Experimentally, unstrained Zn2SiO4 (R-3) has a volume of 12.42 Å³/atom (diffraction). With rigid-ion Morse (force field), we obtain for zinc orthosilicate-III (Pnma, orthorhombic) ((010)-plane biaxial strain: +1%) a cell volume per atom of 12.3 Å³ per atom. Calculations on orthorhombic ZrTaZn (Imma, orthorhombic) with HSE06 yield a cell volume per atom of 18.8 Å³ per atom. Calculations on rhombohedral La6WO12 (R-3, rhombohedral) with PET-OMAD-S (machine-learned potential) yield a cell volume per atom of 16.3 Å³ per atom. Calculations on orthorhombic AlB2N3 (Cmc21, orthorhombic) ((001)-plane biaxial strain: +3%) with r²SCAN yield a cell volume per atom of 7.5 Å³ per atom.